[DFT-LDA] SnPbSSe in Amm2, No. 38, under an applied pressure of 2 GPa: theoretical bandgap energy = 0.41 eV
[DFT (PBE)] cubic sodium tantalum oxide in Pm-3m, No. 221, +1.5% axial strain in the [001] direction: mass per unit volume = 6.552 g/cm^3, avg. NN distance rNN = 2.159 Å, shortest Na nearest-neighbour distance = 2.810 Å, d_max from Na to its first coordination shell = 2.834 Å, average transverse strain = -0.201 % [experimental value: unstrained NaTaO3 (perovskite type, Pnma): density = 7.119 g/cm³ (X-ray cell volume)]
[AM05+U] GaCuSSe in Cc, No. 9, ε_biax = +2.4% in the (100) plane, all other strains zero: theoretical direct gap Eg,dir = 0.967 eV [experimental value: unstrained GaCuSSe (I-42d): band gap = 2.08 eV (experimental value quoted from Samanta)]
[DFT (PBEsol)] Ni4Pt2FeMn in C2/m, No. 12, +0.75% axial strain in the [001] direction: near-Fermi-level density of states (DOS, window half-width ≈ 0.2 eV) = 0.736 states/eV per atom, spin polarisation in the vicinity of the Fermi level = -39.24 %, maximum site-projected spin moment = 3.403 μ_B
[DFT-LDA] zinc(II) oxide (ZnO) in P6_3/mmc, No. 194: theoretical direct gap Eg,dir = 0.648 eV [experimental value: ZnO (P63mc): band gap = 3.37 eV (powder, 10 K, photoluminescence)]
[DFT (PBE)] Ru2PbBaO6 in I-42m, No. 121: formation energy from the elements = -1.36 eV atom⁻¹
[PBE+D3(BJ)] PtHfS4 in C2/m, No. 12: formation energy from the elements = -0.98 eV atom⁻¹
[DFT (r2SCAN)] Mn2Ag4O5 in Fddd, No. 70: maximum site-projected spin moment = 3.650 μ_B
[DFT (PBE)] Si2CGe in Cm, No. 8, +3% axial strain in the [100] direction: d_max from Si to its first coordination shell = 2.469 Å, average transverse strain = -0.620 %
[DFT (PBEsol)] VMnO4 in Cmmm, No. 65: theoretical bandgap energy = 0.00 eV
[DFT (PBEsol)] CuYSe2 in P2_1/c, No. 14, (100) plane strained biaxially by -1.5%: atomic volume = 20.0 Å³ per atom
[DFT (PBE)] Mg2KSe2 in I4/mmm, No. 139, under an applied pressure of 1.5 GPa: near-Fermi-level density of states (DOS, window half-width ≈ 0.2 eV) = 0.501 states/eV per atom
[DFT-LDA] Al2Sc3N5 in Immm, No. 71: formation energy from the elements = -2.20 eV atom⁻¹
[SevenNet-l3i5 (machine-learned potential)] Ni6As2P in P-6, +0.75% biaxial strain in the (0001) plane: E_strained − E_unstrained = 0.204 meV/atom, mean in-plane stress σ∥ (positive = tensile) = 0.279 GPa
[HSE06+D3(BJ)] GeSi4C5 in P3m1, No. 156: theoretical direct gap Eg,dir = 3.845 eV
[SevenNet-0+D3(BJ) (machine-learned potential)] K2NiF4-type Rb2ZnF4 in I4/mmm: atomic volume = 17.1 Å³ per atom
[PET-MAD-S 1.6 (machine-learned potential)] Mg4GeSiO8 in P3m1, +1.6% uniaxial strain along [0001]: atomic volume = 10.8 Å³ per atom
[DFT (PBEsol)] B6P in R-3m (remark: without LO-TO splitting): maximum zone-center phonon frequency (no LO-TO splitting) = 1055 cm-1
[DFT (PBEsol)] Pb3Sn3Si2 in Pmm2, No. 25, under an applied pressure of 2 GPa: a = 4.346 Å, b lattice parameter = 4.446 Å, unit cell dimension c = 13.02 Å, mass per unit volume = 6.826 g/cm^3, avg. NN distance rNN = 2.698 Å, shortest Pb nearest-neighbour distance = 2.668 Å
[PBE0@PBE] AlCa2AsO6 in Fm-3m, No. 225, under an applied pressure of 6 GPa: theoretical direct gap Eg,dir = 5.108 eV
[PBE+D3(BJ)] ReMo3S8 in Imm2, No. 44, ε_biax = +1.5% in the (010) plane, all other strains zero: theoretical bandgap energy = 0.00 eV
[HSEsol] rutile titania, (001) plane strained biaxially by -1.5%: theoretical bandgap energy = 3.38 eV [experimental value: unstrained TiO2 (rutile, P42/mnm): band gap = 3.0 eV (direct)]
[DFT (PBE)] calcium fluoride (CaF2) in P4_2/mnm, No. 136: mass per unit volume = 2.639 g/cm^3, avg. NN distance rNN = 2.274 Å, a = 5.236 Å, unit cell dimension c = 3.584 Å, average distance from the Ca site to its 6 nearest neighbors = 2.286 Å [experimental value: CaF2 (cubic, Fm-3m): density = 3.18 g/cm³ (293 K)]
[RPBE] CdSnPSb in R3m: near-Fermi-level density of states (DOS, window half-width ≈ 0.2 eV) = 0.413 states/eV per atom, ⟨vF⟩ = 3.923 10⁵ m/s